Computed values

Formula & Symmetry & System & lab value & Method & Remark & V/N [Å3/atom] \\
\hline
Ta₂Se₃ & P2₁/m & +3% equibiaxial strain in (001) & - & PBEsol & - & 20.1 \\
TiNbCo₂Si₄ & P-4m2 & - & - & r2SCAN & - & 12.9 \\
Fe₃Ni₂ & P4/mmm & - & - & LDA & - & 10.4 \\
HfPt₂Al & Fm-3m & - & - & HSE12s & - & 16.5 \\
Ba2LaNbO6 & C2/m & +3% uniaxial strain along [010] & unstrained Ba2LaNbO6 (C2/m): volume 15.61 Å³/atom (300 K, diffraction) & PET-MAD-S 1.6 (machine-learned potential) & - & 16.4 \\
Cr₆FePd₅ & Immm & - & - & PBEsol & doubtful & 13.2 \\
La₂SnBr₂ & R-3m & - & - & optPBE-vdW & - & 36.8 \\
Mg₄MnSe₄Te & I-4 & - & - & PET-OMat-S (machine-learned potential) & - & 28.0 \\
MnFeIr2Co2Pb2 & P-4m2 & - & - & PBEsol & - & 15.0 \\
Fe₅Co₂Pt & R3m & +4.5% equibiaxial strain in (0001) & - & EAM (force field) & - & 12.3 \\
Pd & Fm-3m & -0.75% equibiaxial strain in (111) & unstrained Pd (Fm-3m): volume 14.71 Å³/atom (diffraction) & MEAM (force field) & - & 14.6 \\
Mg₂TiO₄ & Imma & under 4 GPa pressure & - & MACE-MPA-0 (machine-learned potential) & - & 10.8 \\
Fe5Ge2 & Ibam & - & - & SevenNet-0 (machine-learned potential) & - & 12.6 \\
CdSnAs₂ & Pmm2 & - & - & r2SCAN & - & 28.4 \\
NiIr₅ & Cmmm & +2% equibiaxial strain in (001) & - & PBEsol & - & 13.8 \\
Sc4SbTe4 & I4/m & - & - & PBEsol & - & 26.5 \\